Benchmark for UMo13P9 (P-6m2)

Volume
- calculated, r2SCAN: 14.64 Å³/atom
- lab: 14.57 Å³/atom (diffraction)